DFT results

When hcp cobalt is calculated with r²SCAN, the lowest optical phonon at the zone centre (negative if imaginary) is -265.0 cm⁻¹.
We ran HSE06@PBE on In5AlAs6 (P-4m2, tetragonal) (pressure: 6 GPa) and found that its calculated band gap is 1.07 eV.
We ran PET-MAD-S 1.6 (machine-learned potential) on rhombohedral potassium niobium oxide (R3m, rhombohedral) ([0001] axis strained uniaxially by +2%) and found that its energy relative to the unstrained cell is 3.024 meV/atom and its uniaxial stress, positive in tension is 3.633 GPa.
We ran GGA-PBE on SrMgMn2O5 (Pmmm) (remark: not the ground state) and found that its net magnetic moment is 0.76 μB/atom.
We ran GGA-PBEsol on Pb4C3Ge (P-4m2, tetragonal) ((001) plane strained biaxially by +2%, remaining dimensions unchanged) (remark: doubtful) and found that its energy relative to the unstrained cell is 7.766 meV/atom.
When GeSiO4 (Cmmm, orthorhombic) is calculated with mBJ, the calculated band gap is 4.42 eV.
When WReS4 (P-6m2, hexagonal) is calculated with GGA-PBE (remark: doubtful: it includes the strain energy of another functional's geometry), the formation energy is -0.60 eV/atom.
We ran PET-OMAD-S (machine-learned potential) on In2AlN3 (P-3m1, trigonal) (remark: without LO-TO splitting) and found that its highest zone-center phonon frequency is 591 cm-1.
When LiFeS2O8 (C2/m) (+0.75% biaxial strain in the (100) plane) is calculated with PBE+U, the net magnetic moment is 0.42 μB/atom.
In the lab, FeB (Pnma) shows a volume of 8.23 Å³/atom (300 K, diffraction). When FeB (iron monoboride) (Cmcm, orthorhombic) is calculated with GGA-PBE, the volume is 8.0 Å³/atom.
We ran GGA-PBE on Pd2CoNiSn2Si2 (Pm, monoclinic) (constrained to the Pd2CoNiGe2Si2 lattice) and found that its density of states within about 0.2 eV of the Fermi level is 0.252 states/eV per atom.
When VN (vanadium mononitride) (Fm-3m, cubic) (constrained to the NbN lattice) is calculated with SCAN, the net magnetic moment is 0.94 μB/atom.
We ran GGA-PBEsol on a sheet of PtSSe (biaxial in-plane strain ε = +2.4%) and found that its mean distance to the nearest neighbour is 2.431 Å, its height between the outermost atoms is 2.593 Å, its shortest distance from Se to its first shell of neighbours is 2.495 Å and its longest distance from Se to its first shell of neighbours is 2.529 Å.
We ran GGA-PBE on cubic cesium lead tribromide (+0.75% shear deformation between [001] and [110]) and found that its mean distance to the nearest neighbour is 3.252 Å, its shortest distance from Cs to its first shell of neighbours is 4.239 Å and its longest distance from Cs to its first shell of neighbours is 4.261 Å.
When AlTaO4 (aluminium tantalate) (Cmc21, orthorhombic) is calculated with GGA-PBEsol, the formation energy is -2.79 eV/atom.
We ran GGA-PBEsol on PbFCl-type zirconium oxysulfide and found that its mean electron effective mass is 0.40 m_e.
When W3PtSi5 (Imm2, orthorhombic) is calculated with GGA-PBE, the volume is 14.2 Å³/atom.
We ran PET-MAD-S 1.6 (machine-learned potential) on CuScSSe (Pmm2, orthorhombic) and found that its bulk modulus is 68 GPa.
Experiment gives LiNbO3 (R3c) a smallest direct gap of 3.8 eV (single crystal, optical absorption). When ferroelectric LN is calculated with GGA-PBE, the calculated smallest direct gap is 3.528 eV.
We ran GGA-PBE on HfTi3Si4 (Pm, monoclinic) ((001) plane strained biaxially by +2.4%, remaining dimensions unchanged) and found that its density of states within about 0.2 eV of the Fermi level is 0.322 states/eV per atom and its mean in-plane stress, positive in tension is 7.657 GPa.
When ThAu2Al2 (P4/nmm, tetragonal) (biaxially strained by +0.75% in the (110) plane) is calculated with PET-OMat-S (machine-learned potential), the energy relative to the unstrained cell is 1.195 meV/atom and the mean in-plane stress, positive in tension is 1.252 GPa.
When Sn3C6Si (R3m, rhombohedral) is calculated with DFT-LDA, the calculated band gap is 0.00 eV.
We ran GGA-PBEsol on thortveitite-type lutetium pyrosilicate ([100] axis strained uniaxially by +1.2%) (remark: without LO-TO splitting) and found that its highest zone-center phonon frequency is 1068 cm-1.
When CsTaTe3 (P63/mmc, hexagonal) is calculated with GGA-PBEsol, the elastic Debye temperature is 125.7 K.